Simulation summary

DFT-LDA gives a two-dimensional crystal of ReMoS4 (+1.6% biaxial strain in its plane) a work function of 4.70 eV. DFT (PBEsol) predicts that Co2Rh (I4/mcm) has a formation energy of 0.45 eV/atom. PBE0@PBE predicts that cubic WO3 (+1% biaxial strain in the (110) plane) has a calculated band gap of 2.75 eV. In experiments on WO3 (P21/c), the band gap is 2.7 eV (n-type). GFN1-xTB (tight binding) gives tetragonal Ge (P43212) (+1.2% uniaxial strain along [110]) a volume of 22.5 Å³/atom. Measurements on unstrained Ge (P43212) find a volume of 20.45 Å³/atom (diffraction). r2SCAN meta-GGA predicts that La2O3 (P-4m2) has a calculated band gap of 2.50 eV. Experiment gives La2O3 (P-3m1) a band gap of 6.0 eV (approximate). GLLB-SC predicts that monoclinic TiGeSiO6 (P2) (remark: doubtful) has an electron effective mass of 4.42 m_e. GW (G0W0@PBE) predicts that trigonal AlGa5N6 (P3m1) (-1.2% biaxial strain in the (0001) plane) has a calculated smallest direct gap of 3.481 eV. r2SCAN meta-GGA gives orthorhombic ordered Hf0.25Ti0.75 (Imm2) a density of states within about 0.2 eV of the Fermi level of 0.883 states/eV per atom and a mean Fermi velocity of 3.101 10⁵ m/s.